GaS (gallium(II) sulfide), two-dimensional crystal, uniaxial ΔL/L0 = +3% along the in-plane direction orthogonal to a shortest lattice vector | PBE+D4 | EA 3.97 eV
rhombohedral BaSrNCl in R3m | DFT-PBE | E_form -1.43 eV/atom
GeSc2Se2Te2, two-dimensional crystal | DFT (LDA) (remark: doubtful) | workfunction 5.30 eV
CdMnSSe in Cm | DFT (LDA) (remark: doubtful: it includes the strain energy of another functional's geometry) | E_form -0.50 eV/atom
Au4NBr in I-4m2, on the lattice of Au4NCl | DFT-r2SCAN | calculated energy band gap 0.00 eV
cubic VZn3 in Pm-3m, -4.5% isotropic strain within the (001) plane | DFT-r2SCAN (remark: without LO-TO splitting) | top zone-centre optical mode 313 cm⁻¹
tetragonal Ba2FeNbO6 (BFN) in I4/mmm | PBE+U | net spin moment 0.50 μ_B/atom
cesium silver indium chloride double perovskite in Fm-3m | PET-OMAD-S (machine-learned potential) | atomic volume 28.0 Å^3/atom; vs experiment: volume 28.68 Å³/atom (213 K, diffraction)
trigonal SnZnO2 in P3m1 | DFT-PBEsol | density ρ 5.928 g cm⁻³ | average nearest-neighbor distance 2.049 angstrom | lattice parameter a 3.295 angstrom | average distance from the Sn site to its 4 nearest neighbors 2.372 angstrom
triclinic Sc3Al2InN6 in P-1, 36% unlike-species pairs, P-1 ordering | PET-OMAD-S (machine-learned potential) | atomic volume 10.5 Å^3/atom
Hf2TiSnS8, two-dimensional crystal, uniaxial ΔL/L0 = +1% along the in-plane direction orthogonal to a shortest lattice vector | DFT-PBEsol | lattice parameter a 3.545 angstrom | b-axis lattice constant 12.51 angstrom | average nearest-neighbor distance 2.480 angstrom | out-of-plane distance between the outermost atoms 3.089 angstrom | distance from sulfur to the closest atom in its first coordination shell 2.378 angstrom | maximum first-shell bond length around sulfur 2.638 angstrom
orthorhombic WPN3 in Amm2, +2% isotropic strain within the (010) plane | DFT-PBEsol | lattice parameter a 2.810 angstrom | b-axis lattice constant 5.260 angstrom | cell parameter along the c axis 9.237 angstrom | density ρ 6.247 g cm⁻³ | average nearest-neighbor distance 1.721 angstrom | distance from tungsten to the closest atom in its first coordination shell 2.025 angstrom
monoclinic Cu2ScAlO4 in C2/m, uniaxial strain ∥ [010]: +1% | DFT-PBE (remark: doubtful) | hole effective mass (harmonic mean over directions) 5.896 m0
K2MgCrF6 in I4/mmm, at 5 GPa | PBE0 | net spin moment 0.40 μ_B/atom
tetragonal MgZnSe2 in P4/mmm | AM05 | atomic volume 19.4 Å^3/atom
hexagonal Sc2In in P63/mmc, +0.5% isotropic strain within the (11-20) plane | DFT-PBEsol | atomic volume 22.4 Å^3/atom
orthorhombic SnC3 in Pmm2 | DFT (LDA) | DOS within ~0.2 eV of EF 0.134 states/eV per atom
InAlNAs in Pmm2 | DFT-r2SCAN | atomic volume 18.2 Å^3/atom
A15 Nb3Si in Pm-3n | PW91 | bulk modulus 183 GPa
Hg2ZnSe3 in C2 | r2SCAN+D3(BJ) | effective mass of electrons 0.40 m0
trigonal Ti2NbN3 in P-3m1 | DFT-PBEsol (remark: doubtful: it includes the strain energy of another functional's geometry) | E_form -1.71 eV/atom
antiperovskite Co3ZnN, FM state | DFT-r2SCAN (remark: doubtful: it includes the strain energy of another functional's geometry) | E_form -0.09 eV/atom
thenardite-type silver(I) sulfate, -1% isotropic strain within the (100) plane | PET-OMAD-S+D3(BJ) (machine-learned potential) | atomic volume 13.0 Å^3/atom; vs experiment: unstrained Ag2SO4 (Fddd): volume 13.40 Å³/atom (diffraction)
monoclinic Sn2CSiO8 in C2, +3% isotropic strain within the (100) plane | DFT-PBE | calculated minimum direct band gap 2.456 eV
rhombohedral RhCo3 in R-3m | AM05 | calculated energy band gap 0.00 eV
HgGeI4, two-dimensional crystal | DFT-HSE06 | IP 6.29 eV
trigonal tellurium, strained +1.5% in shear between [1-100] and [0001] | PBE+D3(BJ) | ΔE vs. the undeformed cell 1.122 meV/atom | τ 0.762 GPa
γ-germanium(IV) nitride in Fd-3m | revTPSS | atomic volume 10.2 Å^3/atom
trigonal Ni5Pd in P-3m1 | DFT-PBEsol | net spin moment 0.58 μ_B/atom
cesium silver antimony chloride double perovskite, +2% isotropic strain within the (110) plane | DFT-PBEsol (remark: without LO-TO splitting) | top zone-centre optical mode 262 cm⁻¹; vs experiment: unstrained Cs2AgSbCl6 (Fm-3m): highest zone-centre phonon 288 cm⁻¹ (powder, Raman)
hexagonal CrTi6C4Nb in P-6m2 | DFT-PBE | atomic volume 12.7 Å^3/atom
orthorhombic Ba2SnTiSe6 in Pmm2 | PET-MAD-S 1.6 (machine-learned potential) | atomic volume 29.7 Å^3/atom